First-principles data

r²SCAN+rVV10 predicts that BiInTeS<sub>2</sub> in P2<sub>1</sub>/m has an average volume per atom of 28.3 A^3/atom.
r²SCAN+rVV10 gives B1 RbH an average volume per atom of 26.3 A^3/atom. As measured, it has a volume of 27.35 Å³/atom (298 K, diffraction).
r²SCAN+rVV10 predicts that Y<sub>2</sub>H<sub>2</sub>BrCl<sub>3</sub> in P3m1 has an average volume per atom of 20.1 A^3/atom.
r²SCAN gives MgPd<sub>3</sub>Al<sub>2</sub> in P4/mmm an average volume per atom of 14.8 A^3/atom.